Computed values

HSE06 hybrid DFT run on Pr4O4Se3 [Amm2] (remark: 4f levels left out) finished: calculated band gap = 2.23 eV [observed: optical gap 1.9 eV (roughly, at an unstated temperature, by diffuse reflectance)]
r2SCAN+rVV10 run on BiCd2CsKSb [P3m1] finished: n(Cs 5p) per atom summed over filled states = 6.0, occupied Cs 5p band center relative to the Fermi level = -9.45 eV, n(K 3p) per atom summed over filled states = 6.0, occupied K 3p band center relative to the Fermi level = -14.62 eV, n(Cd 4d) per atom summed over filled states = 10, occupied Cd 4d band center relative to the Fermi level = -9.03 eV
r2SCAN+rVV10 run on Br6K2Na3Tl [C2/m] finished: energy above the hull (EAH) = 19 meV/atom, atomization energy per atom = 3.07 eV atom⁻¹, mass per unit volume = 3.80 g cm⁻³, formation energy per atom including spin-orbit coupling = -1.684 eV atom⁻¹
r2SCAN with spin–orbit coupling run on C8H7N3O3S [P-1] finished: r2SCAN Eg w/ SOC = 2.97 eV